Simulation summary

compound & space group & system & expt. & functional & remark & result \\
\hline
zinc selenide & - & - & volume 22.76 Å³/atom (diffraction) & r²SCAN & - & atomic volume 23 Å3/atom \\
B1 calcium sulfide & - & [001] axis strained uniaxially by +2% & - & GGA-PBEsol & doubtful & electron band mass 0.41 mₑ \\
LaCo2B2 & I4/mmm & [001] axis strained uniaxially by +3% & - & r²SCAN & - & average DOS within approximately ±0.2 eV of the Fermi level 0.429 states/eV per atom; isotropically averaged Drude plasma energy 3.830 eV; ħω_p,ab 3.648 eV; c-axis Drude plasma frequency 4.170 eV; ρ × λ (directional average) 14.33 10⁻¹⁶ Ω m²; bulk resistivity × MFP, basal plane 15.61 10⁻¹⁶ Ω m² \\
Nb2TiC3 & P-3m1 & - & - & vdW-DF2 & - & atomic volume 12 Å3/atom \\
Ta2VCN2 & P3m1 & - & - & GGA-PBEsol & - & C33 836.4 GPa; C44 189.3 GPa; isotropically averaged Drude plasma energy 3.687 eV; ħω_p,ab 4.433 eV; c-axis Drude plasma frequency 1.215 eV; ρ × λ (directional average) 12.84 10⁻¹⁶ Ω m² \\
diamond cubic Si & Fd-3m & - & smallest direct gap 3.4 eV (diamond, approximate) & GW (G₀W₀@PBE) & - & calculated E_g (direct) 3.191 eV \\
B2 IrAl & - & - & - & PET-OMat-S (machine-learned potential) & - & atomic volume 14 Å3/atom \\
LiInSe2 & R-3m & - & - & GGA-PBEsol & - & B_0 45 GPa \\
beta-cristobalite silica & I-42d & -4.5% (110) biaxial strain, out-of-plane dimension fixed & - & PET-OMAD-S (machine-learned potential) & - & E(ε) − E(0) 15.51 meV per atom; average in-plane normal stress (+ tensile, − compressive) -3.830 GPa \\
cesium auride & Pm-3m & at p = 4.5 GPa & - & GGA-PBEsol & - & Poisson's ratio (Voigt–Reuss–Hill average) 0.362 \\
ε-HfH2 & I4/mmm & +0.8% biaxial strain in the (001) plane & - & GGA-PBEsol & - & average DOS within approximately ±0.2 eV of the Fermi level 0.156 states/eV per atom; average electron speed at the Fermi level 5.306 10⁵ m/s; isotropically averaged Drude plasma energy 4.062 eV; ħω_p,ab 4.028 eV; c-axis Drude plasma frequency 4.129 eV; ρ × λ (directional average) 19.14 10⁻¹⁶ Ω m² \\
ordered Mg0.5Zn0.5O & P-4m2 & +2% isotropic strain within the (100) plane & - & GGA-PBEsol & - & lattice constant c 4.570 angstrom; volumetric mass density 4.181 g/cm³; mean nearest-neighbour distance 1.983 angstrom; shortest Mg nearest-neighbour distance 1.976 angstrom; maximum distance from Mg to its first-shell neighbors 1.989 angstrom; perpendicular strain ε_⊥ along the (100) normal -1.727 % \\
TiAgGa2 & I-4m2 & - & - & r²SCAN & - & formation energy -0.1 eV per atom \\
cristobalite-type boron arsenate & - & at p = 9 GPa & - & MS2 & - & calculated E_g (direct) 5.370 eV \\
ordered Sc0.5Al0.5N & R-3m & - & - & GGA-PBEsol & - & atomic volume 10 Å3/atom \\
rock-salt lithium iodide & - & - & LiI (Fm-3m): highest zone-centre phonon 144 cm⁻¹ (film, far-infrared transmission) & GGA-PBEsol & without LO-TO splitting & highest phonon wavenumber at q = 0 (without LO–TO splitting) 164 cm^-1 \\